First-principles data

HISS run on MoPt [P4/mmm] finished: volume = 14.8 Å³ per atom
r²SCAN run on CaSr4 [R-3m] finished: volume = 53.2 Å³ per atom
r²SCAN run on Hg4CdSeTe4 [R3m] finished: volume = 34.3 Å³ per atom
GGA-PBEsol run on TiVNb2N2 [Imm2] finished: volume = 12.5 Å³ per atom
r²SCAN+D4 run on CuGa3Bi2Se2 [P-4m2] finished: volume = 26.5 Å³ per atom
GGA-PBEsol run on Al5PSb4 [I-4] finished: volume = 27.1 Å³ per atom
SevenNet-l3i5 (machine-learned potential) run on TiNbN2 [I41/amd] finished: volume = 10.3 Å³ per atom
LDA run on Ag3AuS2 [R-3m] (remark: doubtful: it relaxed to a cell whose proportions differ from the given one's by over 8%) finished: volume = 23.6 Å³ per atom; vs lab value: Ag3AuS2 (P4132): volume 19.13 Å³/atom (diffraction)
GGA-PBEsol run on Ti5Mo [Cmmm] finished: volume = 16.3 Å³ per atom
PET-MAD-S 1.6+D3(BJ) (machine-learned potential) run on Zn2SSe [P3m1], P = 1 GPa finished: volume = 20.5 Å³ per atom
HSEsol run on Sc6Al2NO [Fm-3m] finished: volume = 16.4 Å³ per atom
GGA-PBEsol run on CuGeP2 [I-42d], +1% (001) biaxial strain finished: volume = 18.5 Å³ per atom
WC run on SrMgZnGa2 [I-4m2] finished: volume = 21.6 Å³ per atom
WC run on Mg2SSe [R-3m], P = 5 GPa finished: volume = 17.7 Å³ per atom
rev-vdW-DF2 run on AuS [C2/m], -0.75% (100) biaxial strain finished: volume = 21.8 Å³ per atom
r²SCAN run on Cu2ZnSnS2Te2 [Fmm2], P = 2 GPa finished: volume = 23.3 Å³ per atom